[r²SCAN+D4] Ba4SrTe5 (R-3m, no. 166), under uniaxial strain of +2.4% in the [0001] direction: computed smallest direct gap = 2.369 eV
[HSE12s] In2SbP (P-4m2): computed smallest direct gap = 0.361 eV
[DFT (PBEsol)] LuInW2O8 (P-3m1): computed smallest direct gap = 3.585 eV
[rSCAN] KNa2P (Fm-3m): computed smallest direct gap = 1.576 eV
[DFT (r2SCAN)] Mg2AuAlTe4 (I-42m): computed smallest direct gap = 1.665 eV
[DD-PBE0] Na3In2GaO6 (P-31m, no. 162), under uniaxial strain of -2% in the [0001] direction: computed smallest direct gap = 5.068 eV
[evGW0@r²SCAN] Ga2SeTe2 (Cc, no. 9): computed smallest direct gap = 2.327 eV; vs experiment: Ga2SeTe2 (defect zincblende with ordered vacancy planes, F-43m): band gap 1.22 eV (optical transmission and reflectance)
[DFT (PBEsol)] CdZnTe2 (P3m1, no. 156): computed smallest direct gap = 0.703 eV
[DFT (LDA)] MgCdS2 (R3m), at 3 GPa: computed smallest direct gap = 2.103 eV
[hybrid DFT (HSE06)] BeMgSe2 (P-4m2, no. 115): computed smallest direct gap = 3.731 eV
[QSGW] BaSrInAsO6 (F-43m): computed smallest direct gap = 3.200 eV
[hybrid DFT (HSE06)] Sr2GaSbO6 (I4/m): computed smallest direct gap = 3.234 eV